Simulation summary

## ScSbSeTe2, sheet, +1% biaxial strain in its plane
r2SCAN meta-GGA results
remark: doubtful
electron affinity χ: 4.22 eV

## Be3ZnO3Se [Pm, No. 6], -0.75% uniaxial strain along [100]
DFT (PBEsol) results
remark: doubtful
harmonic mean of the directional hole effective masses: 0.423 m0

## InGa5N6 [Cm, No. 8], -1.5% biaxial strain in the (001) plane
GFN1-xTB (tight binding) results
strain-induced change in total energy: 3.123 meV per atom
average in-plane stress (σxx + σyy)/2 (tensile > 0): -2.495 GPa

## hexagonal-diamond Ge [P63/mmc, No. 194], -2.4% biaxial strain in the (10-10) plane
Tersoff (force field) results
V/N: 21.8 Å³/atom
measured: unstrained Ge (Fd-3m): volume 22.63 Å³/atom (diffraction)

## ordered W0.5Mo0.5Se2, 2D sheet, +1% biaxial strain in its plane
PW91 results
valence band maximum below the vacuum level: 5.31 eV

## Ba2FeNbO6 [P4/mmm, No. 123]
DFT (PBEsol) results
unit cell dimension a: 3.991 Å
unit cell dimension c: 8.242 Å
mass per unit volume: 6.569 g/cm³
mean nearest-neighbour distance: 2.135 Å
d_min(Ba–first shell): 2.752 Å
distance from Ba to its farthest first-shell neighbor: 2.989 Å

## Mg2CdZn3Se6 [P3m1, No. 156]
DFT (PBEsol) results
V/N: 24.5 Å³/atom

## delta-TiH2 [Fm-3m]
PET-MAD-S 1.6 (machine-learned potential) results
V/N: 7.2 Å³/atom
measured: volume 7.42 Å³/atom (diffraction)

## PbBi2Se4, 2D sheet, +3% uniaxial strain in its plane, at right angles to a shortest lattice vector, other dimensions held
DFT (PBE) results
valence band maximum below the vacuum level: 5.96 eV

## hexagonal NbB2
optB88-vdW results
ab-plane ρ × λ: 6.092 10⁻¹⁶ Ω m²
ρ0 × λ (∥ c): 5.922 10⁻¹⁶ Ω m²

## Cd4ZnTe5 [Cm]
DFT (PBEsol) results
V/N: 32.5 Å³/atom

## K2HgSnCl6 [P4/mmm, No. 123]
MACE-MPA-0 (machine-learned potential) results
formation energy: -1.35 eV atom⁻¹